Simulation summary

[HSE06] rhombohedral BaTiO3 (space group R3m), +3% biaxial strain in the (10-10) plane: computed smallest direct gap = 4.580 eV [observed: unstrained BaTiO3 (tetragonal, P4mm): smallest direct gap = 3.05 eV (single crystal, 298 K, from k^2 extrapolation, optical absorption edge)]
[TM] elemental nitrogen (N) (space group Cmcm): computed smallest direct gap = 7.547 eV [observed: N2 (Pa-3): optical gap = 8.5 eV (film, 6 K, VUV absorption)]
[r2SCAN+D4] ordered Cd0.25Hg0.25Zn0.5Te0.25Se0.75 (space group Cm) (remark: doubtful: it includes the strain energy of another functional's geometry): formation energy = -0.58 eV per atom
[PET-OMat-S (machine-learned potential)] Au3Ru (space group Pm-3m) (remark: without LO-TO splitting): highest zone-center phonon frequency = 154 cm⁻¹
[HSE06] AuPtRhLu (space group Pmmm): bulk modulus = 169 GPa
[PBEsol] SnGeSi6 (space group P-42m), -1.2% biaxial strain in the (001) plane: lowest optical phonon at the zone centre (negative if imaginary) = 74.78 cm⁻¹
[r²SCAN] ordered Sr2.5Ca0.5GeO (space group I4/mmm): density = 4.380 g/cm³, mean distance to the nearest neighbour = 2.675 Å, lattice constant a = 7.113 Å, lattice constant c = 9.823 Å, mean distance from Ca to its 2 nearest neighbours = 2.372 Å, mean distance from Sr to its 2 nearest neighbours = 2.521 Å
[rev-vdW-DF2] Ir2TaMg (space group Fm-3m): density of states within about 0.2 eV of the Fermi level = 0.943 states/eV per atom, mean Fermi velocity = 3.057 10⁵ m/s